[MACE-MPA-0 (machine-learned potential)] AgIn2NiSb2 in F222: volume per atom = 21.9 Å3/atom
[HISS] Ca3Li2Zn2P4 in P-3m1: volume per atom = 19.1 Å3/atom
[r2SCAN] SrLaLiSSe2 in Cmcm: volume per atom = 26.1 Å3/atom
[WC] CaCdBr2 in R-3m: volume per atom = 37.4 Å3/atom
[PBEsol] PbGeSi in C2/m: volume per atom = 26.8 Å3/atom
[HSE06+D3(BJ)] HfTi2S5Se in P3m1: volume per atom = 19.3 Å3/atom
[PBEsol] AgIn4AlTe8 in P-42m: volume per atom = 33.6 Å3/atom
[SevenNet-l3i5 (machine-learned potential)] CaYCuS3 in C2/m: volume per atom = 21.2 Å3/atom
[r2SCAN] Ag5Au in Pmmm: volume per atom = 17.3 Å3/atom
[rSCAN] K3H2F in P-3m1: volume per atom = 20.9 Å3/atom
[r2SCAN] Nb6IrPd in I4/mmm: volume per atom = 17.1 Å3/atom
[rSCAN] w-boron nitride, -1.5% uniaxial strain along [11-20]: volume per atom = 5.8 Å3/atom; vs lab value: unstrained BN (F-43m): volume = 5.91 Å³/atom (diffraction)
[LDA] Sc4S3 in R-3m: volume per atom = 17.8 Å3/atom
[GAM] WTaRu6 in P-6m2: volume per atom = 14.5 Å3/atom
[PBEsol] ZrCu5Sb in P4/mmm: volume per atom = 15.8 Å3/atom
[rev-vdW-DF2] 2H-tungsten diselenide, +2.25% biaxial strain in the (0001) plane: volume per atom = 21.4 Å3/atom; vs lab value: unstrained WSe2 (P63/mmc): volume = 20.15 Å³/atom (diffraction)
[r2SCAN+D3(BJ)] Sn2S3Te in Pmn21: volume per atom = 25.9 Å3/atom
[LDA] half-Heusler LiAlGe: volume per atom = 17.0 Å3/atom; vs lab value: volume = 17.81 Å³/atom (293 K, diffraction)
[rVV10] Au2Ga2Se3Te in R3m: volume per atom = 28.1 Å3/atom
[mBEEF] Sc2TiRu3Si3 in Amm2: volume per atom = 14.8 Å3/atom
[vdW-DF3-opt1] Ba3As2P in P-62m: volume per atom = 33.9 Å3/atom
[HSE06] FeNiCo2Ge8 in Immm: volume per atom = 16.5 Å3/atom
[PBEsol] Co3Si in P63/mmc, +2% biaxial strain in the (10-10) plane: volume per atom = 10.4 Å3/atom
[PBEsol] LaThN2I in P21/m: volume per atom = 24.9 Å3/atom